First-principles data

* CoAuCuIn (F-43m), (110) surface, 4.3 Å film: AM05 density of electronic states g(E) within roughly 0.2 eV on either side of the Fermi level 1.249 states/eV per atom
* As1 Ga1 In1 N1 (112̄0) (P3m1), 5.6 Å film: PET-OMat-S (machine-learned potential) specific surface energy 0.12 J/m^2
* SnSi2Ge3 (Pmn21): GGA-PBE transverse elastic wave velocity in the polycrystal 3.204 km s⁻¹, Debye temperature ΘD from the average sound velocity 363.4 K
* Al1 Ga4 N1 P4 (Cm): GGA-PBE P–neighbour distance averaged over the 4 closest atoms 2.365 Å, N–neighbour distance averaged over the 4 closest atoms 2.080 Å
* Ag3 Pd1 (Pm3̄m), neutral vacant palladium site, 32-atom cell, Ag-rich: GGA-PBEsol (remark: doubtful: it includes the strain energy of another functional's geometry) formation energy 1.32 eV
* La1 Ni1 Si1 (I4₁md), neutral vacant nickel site, 30-atom cell: r²SCAN density of electronic states g(E) within roughly 0.4 eV on either side of the Fermi level 0.728 states/eV per atom
* Ru2 Ta1 Ti1 (Pmma): MACE-MPA-0 (machine-learned potential) E_form -0.54 eV atom⁻¹
* Ca3PI3 (I4132): BLYP theoretical widest DOS gap near the Fermi level EF 2.222 eV, theoretical ε(lowest unoccupied) − ε(highest occupied) 2.222 eV
* Al5 As2 Ga2 In1 P6 (P1), neutral vacant phosphorus site (site 3 of 6), 32-atom cell: GGA-PBEsol (remark: doubtful) net spin magnetisation per cell 0.333 μB, largest single-site spin moment (m_max) 0.035 μB
* Nb1 Ta1 (0 1 0) (Cmme), 7.0 Å film: GGA-PBE mean distance to the closest neighbouring atom 2.807 Å, geometric slab thickness excluding atomic radii 4.556 Å, shortest nearest-neighbor distance 2.797 Å
* cubic AlP: LDA theoretical widest DOS gap near the Fermi level EF 1.542 eV, theoretical ε(lowest unoccupied) − ε(highest occupied) 1.542 eV; vs experiment: band gap 2.45 eV (300 K, indirect absorption edge)
* Al4 Bi1 La3 O12 (Im3̄m): r²SCAN me* 1.18 m_e
* Li3Ga2 (R-3m), Sn substituting for Ga, 1 in 14: GGA-PBEsol density of electronic states g(E) within roughly 0.4 eV on either side of the Fermi level 0.173 states/eV per atom
* Ba1 Fe2 S4 (1 0 0) (I4/m), 10.9 Å film: PET-OMat-S (machine-learned potential) specific surface energy 0.18 J/m^2
* Ge3 Sn4 (C2/m): GGA-PBEsol (remark: doubtful: it includes the strain energy of another functional's geometry) E_form 0.14 eV atom⁻¹
* Ni, (10-10) film, about 9 Å thick: revPBE electron work function 4.64 eV
* C3 Hf1 Nb2 (C2/m): GGA-PBE shortest nearest-neighbor distance 2.226 Å
* rutile-type IrO₂, neutral hydrogen in an interstitial position, under +0.75% of biaxial strain in the (001) plane, 24-atom cell: GGA-PBE density of electronic states g(E) within roughly 0.4 eV on either side of the Fermi level 0.444 states/eV per atom
* sinoite (Si₂N₂O), gallium incorporated on the silicon sublattice, 1 in 12: GGA-PBE substitution energy E_sub 4.09 eV
* Mg1 Se2 Zn1, (11-20) film, about 8 Å thick: optB88-vdW theoretical Eg 2.46 eV
* Ga3 In1 O6 (Cm), neutral vacant gallium site (site 3 of 3), 30-atom cell: GGA-PBE average outward relaxation of the first-neighbor shell around the defect 0.130 Å, maximum host-atom displacement 0.223 Å
* CdHg3Zn2Te6 (P3m1), neutral Hg vacancy (site 1 of 3), 36-atom cell, from the pure elements: AM05 (remark: doubtful: it includes the strain energy of another functional's geometry) formation energy 1.27 eV
* orthorhombic CuSe₂: PET-OMAD-S (machine-learned potential) E_form -0.11 eV atom⁻¹; vs experiment: formation enthalpy -39.31 kJ/mol (powder, 298.15 K, EMF)
* Sr2LaRuO6 (R-3), neutral La-on-Sr antisite, 30-atom cell, from the pure elements: r²SCAN (remark: not the ground state; doubtful: it includes the strain energy of another functional's geometry) formation energy -1.61 eV